DFT results

When AgAlO2 (P63/mmc) is measured, the volume is 11.09 Å³/atom (diffraction). At the PBEsol level, α-AgAlO$_2$ shows a V/N of 11.0 Å^3/atom.